Computed values

With evGW0@r2SCAN, we obtain for TiGeO4 [No. 119] a theoretical energy gap of 4.93 eV.

Calculations on Zn2CsI5 [No. 5] with r2SCAN meta-GGA yield a theoretical energy gap of 3.70 eV.

Calculations on TaZrK2O6 [No. 225] with HSEsol yield a theoretical energy gap of 0.00 eV.

Calculations on YCr2AlO6 [R3] with HSEsol yield a theoretical energy gap of 4.15 eV.

Calculations on B5Al3PSb7 [Pmm2] with r2SCAN+D3(BJ) yield a theoretical energy gap of 0.00 eV.

With revPBE0, we obtain for BaSrZr2As4O16 [C2/m] (+2.4% shear strain between [010] and [001]) a theoretical energy gap of 6.32 eV.

Calculations on BiN2F5 [Immm] (+1.5% biaxial strain in the (100) plane) with GW (G0W0@r2SCAN) yield a theoretical energy gap of 6.69 eV.

Calculations on WZrS3Se [No. 6] (uniaxial strain ε = +1.5% along [001]) with rev-vdW-DF2 yield a theoretical energy gap of 0.00 eV.

With HSE06 hybrid DFT, we obtain for Rh2FeS4 [No. 2] (uniaxial strain ε = +2% along [001]) a theoretical energy gap of 0.00 eV.

Calculations on C10HgMn2O10 [P-1] (+4.5% biaxial strain in the (010) plane, other dimensions held) with HSE06 hybrid DFT yield a theoretical energy gap of 3.73 eV.

With DFT-LDA, we obtain for Al5Cu4Co [No. 12] a theoretical energy gap of 0.00 eV.

Calculations on Pt3W2 [No. 156] (at 12 GPa) with DFT-LDA yield a theoretical energy gap of 0.00 eV.

Calculations on AlScY2N4 [No. 119] with TPSS yield a theoretical energy gap of 0.48 eV.

Calculations on InWOBr4 [No. 12] (-4.5% biaxial (100) strain at constant perpendicular cell length) with r2SCAN+rVV10 yield a theoretical energy gap of 0.00 eV.

With rev-vdW-DF2, we obtain for Sn2Ag2Ca3As4 [No. 164] (same cell size and shape as Ca3Ag2Sn2P4) a theoretical energy gap of 0.00 eV.

Calculations on AlGaSe3 [No. 36] (+1.2% biaxial strain parallel to (010)) with r2SCAN+D4 yield a theoretical energy gap of 2.06 eV.

Calculations on wurtzite CdSe [P63mc] (+6.75% shear strain between [11-20] and [0001]) with PBE0-1/3 yield a theoretical energy gap of 2.60 eV. Experimentally, unstrained CdSe (hexagonal, P63mc) has a band gap of 1.8 eV.

With HSE06 hybrid DFT, we obtain for Ba2Au4Sn2SeS5Te2 [P1] a theoretical energy gap of 1.43 eV.

Calculations on Co5Pd4 [No. 139] (nonmagnetic calculation) with DFT (PBEsol) yield a theoretical energy gap of 0.00 eV.

Calculations on NiNbSi3 [No. 65] (uniaxially strained by +1.6% along [001], zero transverse strain) with HSE06 hybrid DFT yield a theoretical energy gap of 0.00 eV.

With r2SCAN+rVV10, we obtain for Mn2B [No. 140] (+3% biaxial strain parallel to (001)) a theoretical energy gap of 0.00 eV. When unstrained Mn2B (phase not stated) is measured, the band gap is 0 eV (a metal, no gap).

With DFT-LDA, we obtain for a two-dimensional crystal of Ge2Bi2Se5 a theoretical energy gap of 0.53 eV.

With HSE06 hybrid DFT, we obtain for Mn2Se3 [No. 148] a theoretical energy gap of 0.00 eV.

Calculations on WLiAgO4 [No. 82] (same cell size and shape as NaLiWO4) with r2SCAN meta-GGA yield a theoretical energy gap of 3.00 eV.

With HSE06@PBE, we obtain for BeSiN2 [No. 31] a theoretical energy gap of 5.39 eV.

Calculations on GaIn2Sc2N5 [No. 166] with DFT (PBEsol) yield a theoretical energy gap of 1.62 eV.

With DD-r2SCANH, we obtain for BiYO3 [No. 164] a theoretical energy gap of 3.60 eV. In experiments on BiYO3 (defective fluorite-type cubic, Fm-3m), the smallest direct gap is 3.6 eV (film, spectroscopic ellipsometry and optical transmission).

With DFT (PBEsol), we obtain for CdSc2 [No. 139] a theoretical energy gap of 0.00 eV.

Calculations on BiPbRb [No. 186] (same cell size and shape as RbSnBi) with HSE06 hybrid DFT yield a theoretical energy gap of 0.30 eV.

With DFT (PBEsol), we obtain for SrGeS2O8 [No. 166] a theoretical energy gap of 3.80 eV.

With DSH, we obtain for C14H12N2S4 [No. 2] (at 2 GPa) a theoretical energy gap of 2.49 eV.

Calculations on Ge6SnTe8 [No. 148] with rev-vdW-DF2 yield a theoretical energy gap of 0.00 eV.